Calculations on cubic K2Sn2O3 with r²SCAN+rVV10 yield a volume of 20.2 Å³ per atom. In experiments on K2Sn2O3 (R-3m), the volume is 21.28 Å³/atom (diffraction).
With HSE06+D3, we obtain for YOCl (P4/nmm) a net magnetic moment of 0.00 μB per atom.
With r2SCAN, we obtain for Co2BeSi (#225) a largest atomic moment of 0.39 μB, a magnetisation of 0.00 T, a size of the spin polarisation at Fermi level of 0.0 % and a lead of parallel spins over the best other order of -10 meV per magnetic atom.
With r²SCAN+rVV10, we obtain for β-Ge3N4 (P63/m) a density of 5.30 g/cm³, an energy above competing phases of -199 meV/atom and a cohesive energy of 4.71 eV/atom. Experiment gives Ge3N4 (rhombohedral, R-3) a density of 5.25 g/cm³ (pycnometry).
With r2SCAN, we obtain for Cs4NaGdO4 (#18) a density of 5.11 g/cm³, an energy above competing phases of 39 meV/atom and a cohesive energy of 3.73 eV/atom.
With HSE06+D3, we obtain for CaPbHg3Cl12 (#5) a volume of 28.0 Å³ per atom.
Calculations on HfIr2Pt (#164) with r2SCAN yield a density of 20.33 g/cm³, an energy above competing phases of 1 meV/atom, a cohesive energy of 7.53 eV/atom and a states at Fermi level of 0.41 per eV per atom.
Calculations on Ac2BiI2 (#166) with rev-vdW-DF2 yield a computed band gap of 0.00 eV.